Computed values

Crystal  Symmetry  Case  experimental value  Theory  Remark  Result
Al4SeS3  P-3m1  P-3m1 order with 17% unlike pairs  -  PBE+D3(BJ)  -  ΔE_f -0.85 eV per atom
Ge2Si  P3m1  -1% uniaxial strain along [11-20]  -  DFT-r2SCAN  -  a-axis lattice constant 3.931 Å; unit cell dimension c 19.53 Å; density 4.433 g/cm^3; nearest-neighbor distance averaged over all atoms 2.404 Å; smallest first-neighbour distance of silicon 2.381 Å; distance from silicon to the furthest atom in its first coordination sphere 2.416 Å
GaAlAsSb  R3m  -1.5% biaxial strain in the (0001) plane  -  DFT-PBEsol  -  atomic volume 25.1 Å^3/atom
MnAs  P63/mmc  started as wurtzite  MnAs (Pnma): volume = 16.73 Å³/atom (diffraction)  DFT-r2SCAN  not the ground state  atomic volume 21.4 Å^3/atom
CoNi3Si8  Cmmm  -  -  DFT-PBE  -  distance from cobalt to the furthest atom in its first coordination sphere 2.322 Å
InFeO3  P6_3/mmc  -3% biaxial strain in the (0001) plane  unstrained InFeO3 (P63/mmc): volume = 11.67 Å³/atom (296 K, diffraction)  PET-OMat-S (machine-learned potential)  -  atomic volume 11.9 Å^3/atom
cubic GaN  -  -  GaN (P63mc): volume = 11.52 Å³/atom (diffraction)  revTPSS  -  atomic volume 11.5 Å^3/atom
Nb4Ag  I4/mmm  -  -  DFT-PBEsol  -  ΔE_f 0.16 eV per atom